Within sX-LDA, a (11-20) slab of LiN3 (lithium azide) in R-3m (6.5 Å slab) is found to have a calculated minimum direct band gap of 4.884 eV.

Within hybrid DFT (HSE06), a (10-11)-oriented Bi2O6Sr surface in P6_3/mcm (8.8 Å slab) is found to have a calculated minimum direct band gap of 2.510 eV.

Within r²SCAN+D3(BJ), a (001)-oriented BeF3Rb surface in P2_12_12_1 (12.5 Å slab) is found to have a calculated minimum direct band gap of 7.522 eV.

Within HSEsol, a two-dimensional crystal of SSe3Sn2 in R-3m (number of layers: 2) is found to have a calculated minimum direct band gap of 1.362 eV.

Within hybrid DFT (HSE06), a (110)-oriented AlRbS2 surface in Ama2 (5.2 Å slab) is found to have a calculated minimum direct band gap of 3.660 eV.

A (100) slab of AgInSe2 (silver indium selenide) in Pna2_1 (3.7 Å slab) was studied in HISS, where its calculated minimum direct band gap equals 3.363 eV. As measured, bulk AgInSe2 (I-42d) has a band gap of 1.23 eV (approximate).

A (100) slab of ZrTiO4 (zirconium titanate) in P-42_1m (9.4 Å slab) was studied in rSCAN, where its calculated minimum direct band gap equals 3.395 eV. In experiments on bulk ZrTiO4 (alloy, Pbcn), the band gap is 3.65 eV (diffuse reflectance at room temperature).

Within HSEsol, a (001) slab of InTaO4 (indium tantalate) in C2/m (6.6 Å slab) is found to have a calculated minimum direct band gap of 3.987 eV.

Within HISS, the (010) surface of CuInS2 in Pna21 (7.7 Å film) is found to have a calculated minimum direct band gap of 2.421 eV. In the lab, bulk CuInS2 (I-42d) shows a band gap of 1.53 eV (bulk).

A two-dimensional crystal of MoTe2 (molybdenum ditelluride) in P6_3mc (number of layers: 2) was studied in DFT (r2SCAN), where its calculated minimum direct band gap equals 1.141 eV. In the lab, bulk MoTe2 (P63/mmc) shows a smallest direct gap of 1.06 eV (spectroscopic ellipsometry).

a (111)-oriented Br6Rb2Zr surface in Fm-3m (18.4 Å slab) was studied in r²SCAN+rVV10, where its calculated minimum direct band gap equals 3.103 eV.

a (10-10)-oriented AgF2Rb surface in R-3m (4.7 Å slab) was studied in hybrid DFT (HSE06), where its calculated minimum direct band gap equals 3.526 eV.

A two-dimensional crystal of H2LiN in C2/c (thickness 1 layer) was studied in GW (G0W0@r²SCAN) (remark: doubtful), where its calculated minimum direct band gap equals 6.396 eV.

Within hybrid DFT (HSE06), a (110) slab of GeTe2 (germanium ditelluride) in I-42d (20.5 Å slab) is found to have a calculated minimum direct band gap of 0.579 eV.

a (100)-oriented AsNbOY surface in P4/nmm (7.9 Å slab) was studied in HISS (remark: doubtful), where its calculated minimum direct band gap equals 0.502 eV.

a (100)-oriented BiO8V2Y surface in I-4m2 (10.8 Å slab) was studied in hybrid DFT (HSE06), where its calculated minimum direct band gap equals 4.245 eV. In experiments on bulk Bi0.5Y0.5VO4 (alloy, I41/amd), the band gap is 2.7 eV (diffuse reflectance onset).

Within HISS, a (110)-oriented HfSe4Ti surface in Imma (7.7 Å slab) is found to have a calculated minimum direct band gap of 1.137 eV.

scheelite-type IO4Rb was studied in hybrid DFT (HSE06) (remark: doubtful: two programs disagree under PBEsol), where its calculated minimum direct band gap equals 4.738 eV.

Within DFT (r2SCAN), a (110)-oriented AuSbSr2 surface in Fm-3m (5.5 Å slab) is found to have a calculated minimum direct band gap of 0.959 eV.

SnPtS3Se in Cm was studied in HSE06+D3(BJ), where its calculated minimum direct band gap equals 2.070 eV and its harmonic mean of the directional hole effective masses equals 0.749 mₑ.

Within HISS, a (110)-oriented film of O2RbSc (around 10 Å in thickness, indices relative to the ordered structure's axes, outermost Rb exchanged for Na) is found to have a calculated minimum direct band gap of 4.826 eV.

Within DFT (LDA), a (11-20)-oriented hexagonal lanthanum oxysulfide surface in P-3m1 (8.0 Å slab) is found to have a calculated minimum direct band gap of 2.498 eV.

As3Ga2In in C222_1 was studied in DFT-PBEsol (remark: doubtful: the gap is so narrow that the bands may be crossed or inverted), where its calculated minimum direct band gap equals 0.058 eV.

a (10-10)-oriented AuO2Y surface in P6_3/mmc (15.3 Å slab) was studied in DFT (r2SCAN), where its calculated minimum direct band gap equals 3.035 eV.

A (100) slab of YTaO4 (yttrium tantalate) in Pmn2_1 (3.5 Å slab) was studied in DFT (r2SCAN), where its calculated minimum direct band gap equals 4.154 eV. In the lab, bulk YTaO4 (C2/c) shows a band gap of 5.0 eV (transmittance).

Within hybrid DFT (HSE06), the (11-20) surface of InAl3As3Sb in P3m1 (6.2 Å film) is found to have a calculated minimum direct band gap of 1.401 eV.

The (10-10) surface of CaAgBi in P63mc (4.2 Å film) was studied in HSEsol, where its calculated minimum direct band gap equals 0.906 eV.

Within HISS+SOC, a (010)-oriented Cd2MgSTe2 surface in Cm (6.6 Å slab) is found to have a calculated minimum direct band gap of 2.975 eV.

A (100) slab of Ag2GeO3 (silver metagermanate) in Cmc2_1 (4.8 Å slab) was studied in hybrid DFT (HSE06), where its calculated minimum direct band gap equals 2.645 eV.

Within N12-SX, In4AlAs2Sb3 in Imm2 is found to have a calculated minimum direct band gap of 0.513 eV.

a (010)-oriented Pb3S2Se surface in Immm (12.0 Å slab) was studied in DFT-PBEsol, where its calculated minimum direct band gap equals 1.012 eV.

Within hybrid DFT (HSE06), the (11-20) surface of CaLaAsSe in R3m (8.6 Å film) is found to have a calculated minimum direct band gap of 1.717 eV.